At the HSE03 level, an isolated sheet of cobalt chloride shows a magnetic moment of 1.00 μB per atom.
At the DFT-r2SCAN level, MgLa₄OS₆ (P6₃mc) (uniaxially strained by +3% along [0001]) shows a V/N of 22.8 A^3/atom.
At the SevenNet-0 (machine-learned potential) level, Al₄CdMgO₈ (F4̄3m) (under biaxial strain of +3% in the (001) plane) shows a V/N of 10.5 A^3/atom.
At the DFT-PBEsol level, InCsSe₃ (P2₁/c) shows a conduction-band effective mass of 0.43 mₑ.
According to r2SCAN+rVV10+SOC, MoNbS₄ (Cm) has a theoretical Eg of 0.00 eV.
At the PET-OMat-S (machine-learned potential) level, ZnCuS₂ (P4̄m2) shows a formation energy of -0.46 eV per atom.
At the SevenNet-l3i5 (machine-learned potential) level, Cu₈Sb₃As (P4mm) shows a lowest optical-branch frequency at the BZ center (negative for an imaginary mode) of 25.44 1/cm.
At the PBE+U level, FeVO₂F₂ (Pmc2₁) shows a unit-cell edge length a of 3.119 Å, a unit-cell parameter b of 6.664 Å and a c-axis length of 6.631 Å.
At the SevenNet-0 (machine-learned potential) level, L12 Fe3Pt (Pm-3m) (remark: without LO-TO splitting) shows a top zone-centre optical mode of 220 1/cm.
According to PBE+D3(BJ), Ga₂TeS (P6̄m2) (under biaxial strain of -0.75% in the (0001) plane) has an ε⊥ (normal to the (0001) plane) of 0.466 %.
According to SevenNet-0+D3(BJ) (machine-learned potential), Bi₃PO₇ (P1̄) has a V/N of 13.1 A^3/atom.
According to DFT-PBE, Hg₂Mg₂SeTe₃ (Pmm2) has a conduction-band effective mass of 0.06 mₑ.
At the GFN1-xTB (tight binding) level, SnGe₇ (Cm) (at 1 GPa) shows a V/N of 24.8 A^3/atom.
In the lab, SiC (cubic, F-43m) shows a smallest direct gap of 6.0 eV (300 K). At the PBE+D3(BJ) level, 4H-silicon carbide (P6₃mc) (input structure: variant 1 in space group P63mc) shows a theoretical lowest direct band-gap energy E_dir of 3.344 eV.
According to DFT-PBE, NiFe (Pm-3m) (at 7.5 GPa) (remark: without LO-TO splitting) has a top zone-centre optical mode of 227 1/cm.
According to DFT-PBEsol, NiCoMn₂ (Pmmm) (under biaxial strain of +2% in the (001) plane) has a unit-cell edge length a of 2.506 Å, a unit-cell parameter b of 3.594 Å, a c-axis length of 4.867 Å, a ρ of 8.617 g/cm3, an avg. NN distance rNN of 2.418 Å and a d_min(Mn–first shell) of 2.403 Å.
According to DFT-PBEsol, TiZrSr₂O₆ (I4/m) (uniaxially strained by +1% along [001]) has a V/N of 12.8 A^3/atom.
When CdTiO3 (Pnma) is measured, the band gap is 2.8 eV (powder, diffuse reflectance). According to GW (G0W0 from PBE), CdTiO3 (Imma) has a theoretical lowest direct band-gap energy E_dir of 3.453 eV.
At the DFT-HSE06 level, sulfur (P3₁21) (at 1.5 GPa) shows a theoretical lowest direct band-gap energy E_dir of 2.794 eV.
Experiment gives YAlO3 (perovskite, Pnma) a formation enthalpy of -1813.4 kJ/mol, or -3.7589 eV/atom (298 K). According to SevenNet-0 (machine-learned potential), yttrium orthoaluminate (R32) has a formation energy of -3.13 eV per atom.
According to DFT-PBE, MgCdTe2 (R3m) has a V/N of 35.3 A^3/atom.
At the DFT-PBEsol level, SrNiOTe (Cmcm) shows a V/N of 20.6 A^3/atom.
According to DFT (LDA), AlGaInP₃ (Imm2) has a lowest optical-branch frequency at the BZ center (negative for an imaginary mode) of 76.95 1/cm.
According to DFT (LDA), Cd3SeTe2 (P3m1) (P3m1 order with 17% unlike pairs) has an energy difference ΔE with respect to the P3m1 arrangement having 33% dissimilar-atom pairs of -1.329 meV/atom.